## GaBPSb (space group P3m1)
r²SCAN results
formation energy: -0.09 eV per atom

## rock-salt CaS (space group Fm-3m), at 2 GPa
GGA-PBE results
volume: 22.5 Å³ per atom
lab value: CaS (Fm-3m) at ambient pressure: volume 23.03 Å³/atom (diffraction)

## tetragonal BiScInN3 (space group I4mm, no. 107), fixed YScInN3 cell
r²SCAN results
density of states within about 0.2 eV of the Fermi level: 0.073 states/eV per atom

## cubic double perovskite Ba2MgWO6, at p = 5 GPa
PET-OMat-S (machine-learned potential) results
mean lattice thermal conductivity at 300 K: 8.576 W/(m K)
mean lattice thermal conductivity at 300 K with a single isotope of each element: 8.681 W/(m K)

## B2 SrCd
r²SCAN results
remark: doubtful: the differences between the cells may be largely numerical noise or rounding
Drude plasma energy (mean over directions): 5.184 eV
resistivity times mean free path, ρλ (mean over directions): 13.88 10⁻¹⁶ Ω m²

## w-BN, (10-10) biaxial strain, ε = -1%
non-SCC DFTB (tight binding) results
energy relative to the unstrained cell: 2.983 meV/atom
mean in-plane stress, positive in tension: -7.718 GPa

## zinc blende AlAs (space group F-43m, no. 216), (110) biaxial strain, ε = -0.75%
CHGNet 0.3.0 (machine-learned potential) results
remark: without LO-TO splitting
highest zone-center phonon frequency: 183 cm⁻¹
lab value: unstrained AlAs (zinc blende, F-43m): highest zone-centre phonon 363 cm⁻¹ (Raman)

## fluorite-type LaH2 (space group Fm-3m, no. 225), (001) biaxial strain, ε = -1%
WC results
density of states within about 0.2 eV of the Fermi level: 0.316 states/eV per atom
mean Fermi velocity: 5.098 10⁵ m/s